We ran HSEsol on Y₃Sc₃C₂ in C2 and found that its calculated VBM–CBM gap is 0.0 eV.
We ran B3PW91 on CuCd2AlSe4 in I-4 and found that its calculated VBM–CBM gap is 1.9 eV.
When the (100) surface of SrPd₂Al in Pmmn (8.6 Å thick film) is calculated with r2SCAN+rVV10, the calculated VBM–CBM gap is 0.0 eV.
When hexagonal La2O3 in P-3m1 is calculated with HISS, the calculated VBM–CBM gap is 5.9 eV. Experiment gives it a band gap of 5.4 eV.
When the (100) surface of BaMgY₂O₅ in Immm (3.8 Å thick film) is calculated with r2SCAN, the calculated VBM–CBM gap is 3.0 eV.
We ran r2SCAN on the (112̄0) surface of ZrAgAl in P6̄m2 (6.7 Å thick film) and found that its calculated VBM–CBM gap is 0.0 eV.
We ran GAM on InGa₃P₃Sb in Pm and found that its calculated VBM–CBM gap is 0.0 eV.
We ran r2SCAN+SOC on the (110) surface of Nb₅Cu in P4/mmm (9.3 Å thick film) and found that its calculated VBM–CBM gap is 0.0 eV.
When Al₃BNAs₂P in Cm is calculated with HSE06, the calculated VBM–CBM gap is 0.4 eV.
When the (110) surface of FeIrCo₄ in Pmmm (4.1 Å thick film) is calculated with PBEsol (remark: not the ground state), the calculated VBM–CBM gap is 0.0 eV.
When the (010) surface of BaPt2AsSb in P21/m (9.3 Å film) is calculated with WC, the calculated VBM–CBM gap is 0.0 eV.
When the (100) surface of SrTe₂ in I4/mcm (3.5 Å thick film) is calculated with r2SCAN+SOC, the calculated VBM–CBM gap is 1.0 eV.
When the (101̄0) surface of La₃IrPd₂Sn₃ in P6̄2m (6.5 Å thick film) is calculated with HSE06, the calculated VBM–CBM gap is 0.0 eV.
We ran r2SCAN0 on Ba₂SrIn₂As₂P₂ in Cm and found that its calculated VBM–CBM gap is 1.8 eV.
We ran HSE06 on the (100) surface of CaRh2GaSi in I4mm (6.2 Å film) and found that its calculated VBM–CBM gap is 0.0 eV.
We ran PBEsol+D3(BJ) on the (110) surface of LaSO in Cmce (8.0 Å film) and found that its calculated VBM–CBM gap is 2.0 eV. When LaSO (Cmce) is measured, the optical gap is 2.56 eV (the onset of absorption within the sulphur pairs, at an unstated temperature, by diffuse reflectance, on a powder).